Simulation summary

Within r²SCAN+rVV10, C₂₈H₁₆Cd₂N₄O₈ (space group P1̄) is found to have a pressure coefficient of the band gap dE_g/dP of -92.0 meV/GPa, a calculated ∂E_g/∂(ln V) of 1.18 eV, a calculated V(∂E_g^dir/∂V) of 0.57 eV and a bulk modulus under hydrostatic loading of 12.8 GPa.
Na4B2O5 (space group C2/c) was studied in r2SCAN, where its pressure coefficient of the band gap dE_g/dP equals 109 meV/GPa, its calculated ∂E_g/∂(ln V) equals -5.68 eV, its calculated V(∂E_g^dir/∂V) equals -5.79 eV and its bulk modulus under hydrostatic loading equals 52.2 GPa.
Within r2SCAN, Zn2Ti3O8 (space group C2/m) is found to have a pressure coefficient of the band gap dE_g/dP of 3.4 meV/GPa, a calculated ∂E_g/∂(ln V) of -0.51 eV, a calculated V(∂E_g^dir/∂V) of 0.22 eV and a bulk modulus under hydrostatic loading of 150 GPa.
Ta₆CaCs₂Cl₁₈ (space group R3̄) was studied in r2SCAN, where its pressure coefficient of the band gap dE_g/dP equals -17.1 meV/GPa, its calculated ∂E_g/∂(ln V) equals 0.39 eV, its calculated V(∂E_g^dir/∂V) equals 0.69 eV and its bulk modulus under hydrostatic loading equals 22.5 GPa.
Ba₂NCl (space group R3̄m) was studied in r²SCAN+rVV10, where its pressure coefficient of the band gap dE_g/dP equals -52.9 meV/GPa, its calculated ∂E_g/∂(ln V) equals 2.49 eV, its calculated V(∂E_g^dir/∂V) equals 2.49 eV and its bulk modulus under hydrostatic loading equals 47.0 GPa.
Cs₂C₃HO₃N₃·2H₂O (space group Imm2) was studied in r2SCAN, where its pressure coefficient of the band gap dE_g/dP equals -24.4 meV/GPa, its calculated ∂E_g/∂(ln V) equals 0.51 eV, its calculated V(∂E_g^dir/∂V) equals -0.17 eV and its bulk modulus under hydrostatic loading equals 21.0 GPa.
Within r²SCAN+rVV10, Sr4SeS3 (space group P4/mmm) is found to have a pressure coefficient of the band gap dE_g/dP of -43.6 meV/GPa, a calculated ∂E_g/∂(ln V) of 2.27 eV, a calculated V(∂E_g^dir/∂V) of 2.27 eV and a bulk modulus under hydrostatic loading of 52.1 GPa.
Sr2MgN2 (space group Ibam) was studied in r2SCAN, where its pressure coefficient of the band gap dE_g/dP equals -23.6 meV/GPa, its calculated ∂E_g/∂(ln V) equals 1.83 eV, its calculated V(∂E_g^dir/∂V) equals 1.83 eV and its bulk modulus under hydrostatic loading equals 77.7 GPa.
PdB₂O₄ (space group I4̄2d) was studied in r2SCAN, where its pressure coefficient of the band gap dE_g/dP equals 15.2 meV/GPa, its calculated ∂E_g/∂(ln V) equals -3.11 eV, its calculated V(∂E_g^dir/∂V) equals -3.38 eV and its bulk modulus under hydrostatic loading equals 204 GPa.
Within r²SCAN+rVV10, C20H36I2N4NiO2 (space group P-1) is found to have a pressure coefficient of the band gap dE_g/dP of 49.1 meV/GPa, a calculated ∂E_g/∂(ln V) of -0.54 eV, a calculated V(∂E_g^dir/∂V) of -0.59 eV and a bulk modulus under hydrostatic loading of 11.0 GPa.
Experimentally, CaSnO3 (Pnma) has a bulk modulus of 163 GPa (high-pressure diffraction). CaSnO3 (space group R-3c) was studied in r2SCAN, where its pressure coefficient of the band gap dE_g/dP equals 63.6 meV/GPa, its calculated ∂E_g/∂(ln V) equals -10.6 eV, its calculated V(∂E_g^dir/∂V) equals -10.3 eV and its bulk modulus under hydrostatic loading equals 166 GPa.
Within r²SCAN+U, V₃NbO₈ (space group Cm) is found to have a pressure coefficient of the band gap dE_g/dP of -13.5 meV/GPa, a calculated ∂E_g/∂(ln V) of 2.25 eV, a calculated V(∂E_g^dir/∂V) of 1.87 eV, a d ln M/d ln V of 0.31 and a bulk modulus under hydrostatic loading of 166 GPa.
Within r²SCAN+U+rVV10, Fe₂(NH₃)₁₀OCl₄·8NH₃ (space group P1̄) is found to have a pressure coefficient of the band gap dE_g/dP of -39.9 meV/GPa, a calculated ∂E_g/∂(ln V) of 0.58 eV, a calculated V(∂E_g^dir/∂V) of 0.57 eV, a d ln M/d ln V of 0.00 and a bulk modulus under hydrostatic loading of 14.4 GPa.
Within r2SCAN, Nb₂Mg₃O₈ (space group C2/m) is found to have a pressure coefficient of the band gap dE_g/dP of -11.3 meV/GPa, a calculated ∂E_g/∂(ln V) of 1.30 eV, a calculated V(∂E_g^dir/∂V) of 0.16 eV and a bulk modulus under hydrostatic loading of 115 GPa.
Within r²SCAN+rVV10, GaYBaS₄ (space group P2₁/m) is found to have a pressure coefficient of the band gap dE_g/dP of -49.0 meV/GPa, a calculated ∂E_g/∂(ln V) of 2.14 eV, a calculated V(∂E_g^dir/∂V) of 0.56 eV and a bulk modulus under hydrostatic loading of 43.7 GPa.
Within r2SCAN, NaErPO₄F (space group C2/m) (remark: 4f levels left out) is found to have a pressure coefficient of the band gap dE_g/dP of 58.3 meV/GPa, a calculated ∂E_g/∂(ln V) of -7.09 eV, a calculated V(∂E_g^dir/∂V) of -7.54 eV and a bulk modulus under hydrostatic loading of 122 GPa.